Mg4ZnSe5 (space group R-3m) by DFT-PBEsol → calculated direct band gap 1.377 eV
ZnTe (space group Pmmn) by DD-RSH-CAM → calculated direct band gap 2.463 eV [experiment: ZnTe (zincblende, F-43m): band gap 2.3 eV]
Rb2MgGeTe4 (space group I-42m), -0.8% biaxial strain in the (100) plane by DFT-HSE06 → calculated direct band gap 1.741 eV
Li3PS4 (space group P-43m) by DFT-HSE06 → calculated direct band gap 4.392 eV
Mg4SnSe2Te3 (space group R3m), -1% biaxial strain in the (0001) plane by HISS+SOC → calculated direct band gap 1.799 eV, energy difference ΔE with respect to the unstrained lattice 1.647 meV per atom, half-trace of the in-plane stress tensor (compression negative) -1.071 GPa
ordered Cd0.2Zn0.8S0.6Te0.4 (space group R3m), -1.5% biaxial strain in the (11-20) plane by DFT-HSE06 → calculated direct band gap 1.276 eV, energy difference ΔE with respect to the unstrained lattice 3.594 meV per atom, half-trace of the in-plane stress tensor (compression negative) -1.561 GPa
SrZrN2 (space group P4/nmm), on the lattice of SrTiN2 by DFT-PBEsol → calculated direct band gap 0.899 eV
HfOS (space group P4/nmm) by DFT-HSE06 → calculated direct band gap 1.900 eV
BaSn2O3 (space group C2/c) by TPSS → calculated direct band gap 1.672 eV
Cs2BaCaZnSe4 (space group Cm), +3% biaxial strain in the (010) plane by DD-r²SCANH → calculated direct band gap 3.424 eV
CaSiF6 (space group R-3) by DFT-HSE06 → calculated direct band gap 10.20 eV
α-GeTe (space group R3m), +1% uniaxial strain along [11-20] by TPSSh → calculated direct band gap 1.129 eV
ordered Mg0.5Hg0.5S (space group P-4m2), -3% uniaxial strain along [100], other dimensions held by revM06 → calculated direct band gap 3.600 eV, energy difference ΔE with respect to the unstrained lattice 6.740 meV per atom, σ_uniaxial (tensile > 0) -2.813 GPa
ordered Sc0.5In0.25Al0.25N (space group P2/m) by SCAN → calculated direct band gap 1.896 eV
NaSrCaInBr6 (space group R3) by HSE03+SOC → calculated direct band gap 4.051 eV, shear modulus (VRH average) 6.67 GPa, E_Hill 17.96 GPa, c11 28.21 GPa, c12 16.37 GPa, c13 15.36 GPa
NaCuC2 (space group P4/mmm) by DFT-HSE06 → calculated direct band gap 2.357 eV
CsTlLi2Sn2S4 (space group Cm) by DFT-PBEsol → calculated direct band gap 1.154 eV
Li2SnO3 (space group Cmmm), +2.4% uniaxial strain along [100], other dimensions held by GLLB-SC → calculated direct band gap 5.044 eV
Rb6Au2IBr3 (space group C2) by DFT-HSE06 → calculated direct band gap 3.903 eV
BaYF5 (space group P4/mmm) by BLYP → calculated direct band gap 6.503 eV
Ga5PAs4 (space group I-4) by HISS → calculated direct band gap 2.154 eV, hole effective mass mh* harmonically averaged over directions 0.174 m_e, shear modulus (VRH average) 54.95 GPa, E_Hill 135.0 GPa, c11 145.8 GPa, c12 46.13 GPa [experiment: Ga5PAs4 (alloy, F-43m): band gap 1.62 eV (300 K)]
Cs3NaS (space group Pm-3m), on the lattice of Cs3NaSe by DFT (LDA) → calculated direct band gap 0.553 eV
ordered SnSe1.75S0.25 (space group Cm) by DFT-HSE06 → calculated direct band gap 1.272 eV
GaS (space group R-3m) by HSE06+D3(BJ) → calculated direct band gap 2.597 eV [experiment: GaS (3-layer polytype, R-3m): band gap 2.55 eV (film, room-temperature photoluminescence)]